Compound, measured, Theory, a [angstrom], Unit-cell parameter b [angstrom], Cell parameter along the c axis [angstrom], Unit cell parameter beta [deg]
claudetite (arsenic trioxide), "a = 4.546, b = 13.001 Å (X-ray diffraction, on the paper's own axes)", revTPSS, 4.551, 13.380, 6.875, 126.89